DFT results

Q: What does WC give for Au5In in C2/m (remark: doubtful: it includes the strain energy of another functional's geometry)?
A: The enthalpy of formation is -0.09 eV atom⁻¹.

Task: estimate the HSE06 result for CdBe2S2Se in Imm2.
Answer: calculated VBM–CBM gap 2.65 eV

Q: What does optB88-vdW give for AgAl₂O₃Cl in Cm, monoclinic?
A: The average volume per atom is 14.9 Å3/atom.

Q: What does HSE06 give for Zr2AgCu in P4mm?
A: The mean density of states in a window of roughly ±0.2 eV centred on EF is 0.475 states/eV per atom, the average band velocity magnitude at EF is 5.475 10⁵ m/s, the G_VRH is 52.45 GPa, the Hill Young's modulus EH is 136.4 GPa, the elastic tensor component C11 is 165.2 GPa and the elastic tensor component C12 is 78.74 GPa.

Task: estimate the PET-OMat-S (machine-learned potential) result for SrSi₂ (strontium silicide) in P3̄m1, trigonal (remark: without LO-TO splitting).
Answer: ω_max(Γ) 412 cm⁻¹

Task: estimate the r2SCAN+SOC result for GaAl₃BAs₅ in R3m, rhombohedral (remark: doubtful: it includes the strain energy of another functional's geometry).
Answer: enthalpy of formation -0.36 eV atom⁻¹

Task: estimate the PET-OMat-S (machine-learned potential) result for La2FeSn in R3m (remark: not the ground state).
Answer: elastic tensor component C44 20.66 GPa, Voigt-Reuss-Hill Poisson ratio ν_VRH 0.262, speed of sound (longitudinal, polycrystalline) 2.997 km/s, transverse sound velocity vt of the polycrystalline aggregate 1.702 km/s and ΘD (elastic) 187.1 K

Q: What does PET-OMat-S (machine-learned potential) give for CaPdRhP2 in I-4m2 (remark: without LO-TO splitting)?
A: The ω_max(Γ) is 412 cm⁻¹.

Q: What does PBEsol give for K₅NCl₂ in R3̄m, rhombohedral?
A: The mean density of states in a window of roughly ±0.2 eV centred on EF is 0.478 states/eV per atom, the G_VRH is 7.33 GPa, the Hill Young's modulus EH is 18.91 GPa, the elastic tensor component C11 is 26.12 GPa, the elastic tensor component C12 is 12.89 GPa and the elastic tensor component C13 is 10.86 GPa.

Q: What does r2SCAN+SOC give for VWP2 in P-3m1?
A: The mean density of states in a window of roughly ±0.4 eV centred on EF is 0.425 states/eV per atom.

Task: estimate the SevenNet-l3i5 (machine-learned potential) result for Ta4Ti3 in P6/mmm (remark: without LO-TO splitting).
Answer: ω_max(Γ) 273 cm⁻¹

In the lab, Li2PtO3 (C2/m) at ambient pressure shows a band gap of 2.3 eV (UV-visible reflectance).
Q: What does HSE06 give for Li₂PtO₃ (lithium platinum oxide) in C2/m, monoclinic (at 15 GPa)?
A: The calculated smallest valence-to-conduction band gap at the same k-point is 4.006 eV.